| Crystal | Space group | Case | Method | Remark | Result | measured |
|---|---|---|---|---|---|---|
| HfSSe | - | sheet | DFT-PBEsol | - | electron affinity χ 5.12 eV | - |
| AgAu2InBi2 | P-4m2, #115 | - | SCAN | doubtful: it includes the strain energy of another functional's geometry | ΔH_f -0.06 eV atom⁻¹ | - |
| Fe2PtPdSiGe | P4mm, #99 | periodic 1/1 multilayer | MS0 | - | net magnetization 0.64 μB per atom | - |
| Ca2AgN | Cmcm, #63 | - | PET-OMAD-S (machine-learned potential) | - | ΔH_f -0.67 eV atom⁻¹ | - |
| WO3 | P63, #173 | - | DFT-PBEsol | - | atomic volume 11.9 Å³ per atom | WO3 (P21/c): volume = 13.22 Å³/atom (diffraction) |
| ζ-Nb4C3 | - | - | r2SCAN+SOC | doubtful: it includes the strain energy of another functional's geometry | ΔH_f -0.70 eV atom⁻¹ | - |
| AcHFI | R3m, #160 | - | r2SCAN+D3(BJ) | - | hole effective mass (harmonic mean over directions) 0.925 m0 | - |
| Hf3Zr3MnInBi | P-6 | 1 + 1 superlattice | revTPSS | - | near-Fermi-level density of states (DOS, window half-width ≈ 0.4 eV) 0.987 states/eV per atom | - |
| rutile GeO2 | - | - | DFT-PBEsol | - | optical transition energy (median) 9.892 eV | - |
| ScInTe2 | P-3m1 | 3 + 3 superlattice | DFT-PBEsol | - | atomic volume 28.3 Å³ per atom | - |
| ordered ReSTe0.5Se0.5 | P-4m2, #115 | periodic 2/2 multilayer | rSCAN | - | computed band-gap energy 0.26 eV | - |
| Y2SnGe | Amm2 | 3 + 3 superlattice | DFT-r2SCAN | - | average bond length from Ge to its 9 closest atoms 3.025 Å | - |